Volume: calculated and measured

AgCoF5 (C2/c): lab: 13.41 Å³/atom (293 K, diffraction) | calculated: r2SCAN+rVV10 13.21 Å³/atom; DFT-HSE06 14.43 Å³/atom; DFT-r2SCAN 13.69 Å³/atom
rhombohedral Sb (R-3m): lab: 29.96 Å³/atom (4 K, diffraction); 30.21 Å³/atom (299 K, diffraction); 30.20 Å³/atom (diffraction) | calculated: DFT-PBEsol 29.81 Å³/atom; DFT-r2SCAN 31.49 Å³/atom; DFT (LDA) 29.68 Å³/atom
rock-salt ZrN: lab: 11.99 Å³/atom (diffraction) | calculated: DFT-r2SCAN 12.06 Å³/atom; DFT-PBE 12.13 Å³/atom; PBE0 11.87 Å³/atom
ErAu (Cmcm): lab: 22.59 Å³/atom (diffraction) | calculated: DFT-PBEsol 23.28 Å³/atom; PET-OMat-S (machine-learned potential) 23.31 Å³/atom; DFT-r2SCAN 22.83 Å³/atom
Re4O9Cl8 (P-1): lab: 21.64 Å³/atom (diffraction) | calculated: r2SCAN+rVV10 20.55 Å³/atom
SrPbO3 (Pnma): lab: 14.54 Å³/atom (diffraction) | calculated: DFT-PBE 15.34 Å³/atom; r2SCAN+rVV10 15.69 Å³/atom
Er(SeO3)Cl (Pnma): lab: 17.99 Å³/atom (diffraction) | calculated: DFT-r2SCAN 18.08 Å³/atom; DFT-PBEsol 17.92 Å³/atom; SevenNet-l3i5 (machine-learned potential) 18.9 Å³/atom
alpha-ZnC2O4·2H2O: lab: 9.58 Å³/atom (293 K, diffraction) | calculated: r2SCAN+rVV10 8.91 Å³/atom; DFT-r2SCAN 9.45 Å³/atom
alpha-As2Te3 (C2/m): lab: 28.45 Å³/atom (diffraction); 28.47 Å³/atom (diffraction); 28.35 Å³/atom (300 K, diffraction); 28.25 Å³/atom (diffraction) | calculated: PET-OMat-S+D3(BJ) (machine-learned potential) 27.54 Å³/atom; DFT-r2SCAN 30.8 Å³/atom; DFT (LDA) 26.83 Å³/atom
Ti9O17 (P-1): lab: 10.45 Å³/atom (diffraction); 10.53 Å³/atom (diffraction) | calculated: DFT-PBEsol 10.39 Å³/atom; DFT-r2SCAN 10.51 Å³/atom; PET-OMat-S (machine-learned potential) 10.8 Å³/atom
BN (P63/mmc): lab: 9.04 Å³/atom (diffraction) | calculated: DFT-HSE06 10.84 Å³/atom; DFT (LDA) 8.633 Å³/atom; DFT-r2SCAN 9.32 Å³/atom
AgSbSe2F6 (C2/c): lab: 18.30 Å³/atom (173 K, diffraction) | calculated: DFT-r2SCAN 18.24 Å³/atom